First-principles data

Measurements on CaMg2N2 (P-3m1) find a band gap of 3.2 eV (trigonal P-3m1, powder, 300 K, diffuse reflectance). We ran GW (G0W0 from PBE) on trigonal calcium magnesium nitride (CaMg₂N₂) [P3̄m1] and found that its theoretical bandgap energy is 3.2 eV.